crystal & space group & case & functional & volume per atom [Å³ per atom] & experiment \\
\hline
SrLiP & P$\bar{6}$m2 & - & rMS-RPBEl & 23.2 & - \\
β-RbCuC$_2$ & - & - & AM05 & 25.1 & volume 24.47 Å³/atom (diffraction) \\
Ir$_2$SnGe & P$\bar{6}$m2 & superlattice with 3/3 periodicity & DFT (r2SCAN) & 17.9 & - \\
PdB & Pnma & - & hybrid DFT (HSE06) & 10.4 & - \\
UAuSn & P63/mmc & - & MACE-MPA-0 (machine-learned potential) & 22.1 & - \\
Ni2PdPtSi2 & P4mm & 1 + 1 superlattice & DFT (LDA) & 12.2 & - \\
InSn & P$\bar{3}$m1 & superlattice with 2/2 periodicity & DFT (LDA) & 25.4 & - \\
cubic inverse perovskite Ca$_3$SiO & - & - & MS1 & 21.3 & Ca3SiO (Pnma): volume 20.98 Å³/atom (diffraction) \\